Calculated properties

Task: estimate the PET-MAD-S 1.6 (machine-learned potential) result for BaAuZnGa2 (I-4m2).
Answer: atomic volume 22.3 A^3/atom

Q: What does SevenNet-l3i5 (machine-learned potential) give for ordered Sn0.5Ge0.125Si0.375 (R3m)?
A: The atomic volume is 27.9 A^3/atom.

In experiments on LaGa2 (P6/mmm), the volume is 23.72 Å³/atom (293 K, diffraction).
Q: What does PET-OMat-S (machine-learned potential) give for LaGa2 (Fd-3m)?
A: The atomic volume is 22.1 A^3/atom.

Task: estimate the DFT-PBEsol result for Cu2ZnSnSe3Te (Cm).
Answer: atomic volume 23.9 A^3/atom

Task: estimate the DFT-r2SCAN result for La2Si2Te (R-3m).
Answer: atomic volume 26.6 A^3/atom

Task: estimate the r2SCAN+SOC result for TaVPd2 (P4mm).
Answer: atomic volume 15.3 A^3/atom

Task: estimate the SevenNet-l3i5 (machine-learned potential) result for La4BiSbO4 (Cmmm).
Answer: atomic volume 23.5 A^3/atom

Q: What does r2SCAN+rVV10 give for CdZr3N (Pmmm)?
A: The atomic volume is 18.5 A^3/atom.

When LiSr4B3N6 (Im-3m) is measured, the volume is 14.80 Å³/atom (diffraction).
Q: What does DFT (LDA) give for LiSr4B3N6 (Im-3m)?
A: The atomic volume is 13.9 A^3/atom.

Task: estimate the PET-OMAD-S (machine-learned potential) result for K4PdPtS4 (Cm).
Answer: atomic volume 24.3 A^3/atom

Q: What does DFT-r2SCAN give for CsMgBr3 (P63/mmc)?
A: The atomic volume is 33.2 A^3/atom.

Q: What does PET-OMat-S (machine-learned potential) give for AlBP2 (P3m1)?
A: The atomic volume is 16.1 A^3/atom.

Q: What does PBE0+SOC give for RbNa2AgS2 (Pnnm)?
A: The atomic volume is 29.2 A^3/atom.

Task: estimate the DFT-r2SCAN result for KHCl2 (I4/mcm).
Answer: atomic volume 23.5 A^3/atom

Q: What does SevenNet-l3i5 (machine-learned potential) give for CdZnSi2P4 (I-4)?
A: The atomic volume is 20.5 A^3/atom.

Task: estimate the DFT-PBEsol result for Lu2MoO6 (I-42m).
Answer: atomic volume 13.3 A^3/atom

In experiments on unstrained GeO2 (P42/mnm), the volume is 9.23 Å³/atom (diffraction).
Task: estimate the PET-MAD-S 1.6+D3(BJ) (machine-learned potential) result for α-PbO2-type GeO2 (Pbcn) (-1.5% biaxial strain in the (001) plane).
Answer: atomic volume 8.9 A^3/atom

Q: What does DFT-r2SCAN give for Na2AlInH8 (Amm2)?
A: The atomic volume is 14.1 A^3/atom.

Q: What does r2SCAN+rVV10 give for Cu2InGaSe2S2 (Fmm2)?
A: The atomic volume is 21.1 A^3/atom.

Task: estimate the DFT (LDA) result for SiC3 (P31m).
Answer: atomic volume 7.8 A^3/atom

Task: estimate the rev-vdW-DF2 result for TaNi4 (I4/m).
Answer: atomic volume 11.9 A^3/atom

Q: What does DFT-PBEsol give for MgAg2SiSe4 (I-4)?
A: The atomic volume is 24.5 A^3/atom.

Task: estimate the AM05 result for Li3In (Fm-3m) (P = 3 GPa).
Answer: atomic volume 16.5 A^3/atom

As measured, unstrained Ag3AuSe2 (I4132) has a volume of 20.62 Å³/atom (diffraction).
Task: estimate the DFT-r2SCAN result for Ag3AuSe2 (R32) (uniaxially strained by -2% along [11-20]).
Answer: atomic volume 22.2 A^3/atom